Compound; Space group; System; Method; Remark; Result; experiment
NaMnP; P4/nmm; biaxially strained by -1.5% in the (100) plane; SevenNet-0 (machine-learned potential); -; volume 17 Å³/atom; -
ordered Ga₀.₈Al₀.₂As; I4̄m2; -; PBEsol; -; hole mass (harmonic mean over directions) 0.069 m_e; -
PbGe; P6₃mc; biaxially strained by -0.75% in the (112̄0) plane; r2SCAN; -; "density of states within about 0.2 eV of the Fermi level 0.102 states/eV per atom; energy relative to the unstrained cell 1.079 meV/atom; mean in-plane stress, positive in tension -0.650 GPa"; -
MgSnP₂; Ima2; -; PBE; -; calculated band gap 0.0 eV; -
BaCaFeNbO6; F-43m; -; PBE; "not the ground state; doubtful"; formation energy -2.5 eV/atom; -
ordered ScIn₀.₅Ga₀.₅S₃; Cm; -; LDA; -; formation energy -1.4 eV/atom; -
FeAl2O4; Fd-3m; -; PET-OMat-S (machine-learned potential); -; volume 10 Å³/atom; volume = 9.69 Å³/atom (diffraction)
monoclinic InGaO₃; -; -; PBE+D4; -; calculated smallest direct gap 1.487 eV; band gap = 3.3 eV (β-Ga2O3 type, approximate)
LaLi2In; Fm-3m; at 0.5 GPa; PBEsol; -; "lattice constant a 7.002 Å; density 5.177 g/cm³; mean distance to the nearest neighbour 3.032 Å; shortest distance from In to its first shell of neighbours 3.032 Å; longest distance from In to its first shell of neighbours 3.032 Å; change in volume -1.140 %"; -
Hf₂ZrNbSe₈; P3̄m1; -; PBE+D3(BJ); -; "density 6.974 g/cm³; mean distance to the nearest neighbour 2.654 Å; lattice constant a 3.650 Å; lattice constant c 24.21 Å; mean distance from the Se site to its 3 nearest neighbours 2.654 Å"; -
Ni3In; Pm-3m; -; PET-OMat-S (machine-learned potential); -; volume 13 Å³/atom; -
NiZnSn2; P-3m1; -1% biaxial strain in the (11-20) plane; PBEsol; -; "lattice constant a 4.143 Å; lattice constant c 4.928 Å; density 8.117 g/cm³; mean distance to the nearest neighbour 2.537 Å; shortest distance from Zn to its first shell of neighbours 2.464 Å; longest distance from Zn to its first shell of neighbours 2.799 Å"; -
iron diantimonide (FeSb₂); Pnnm; biaxially strained by -1.5% in the (010) plane; MACE-MPA-0 (machine-learned potential); -; "energy relative to the unstrained cell 5.832 meV/atom; mean in-plane stress, positive in tension -3.173 GPa"; -
TiTaN₂; P3m1; (0001) biaxial strain, ε∥ = +2.4%, ε⊥ = 0; r2SCAN; -; "mean distance to the nearest neighbour 2.004 Å; shortest distance from Ta to its first shell of neighbours 2.033 Å; longest distance from Ta to its first shell of neighbours 2.136 Å"; -
TiPtSi; Pnma; biaxially strained by +0.8% in the (001) plane; PET-OMAD-S (machine-learned potential); -; volume 15 Å³/atom; -
Ga₂NP; P3m1; -; PBEsol; -; formation energy -0.3 eV/atom; -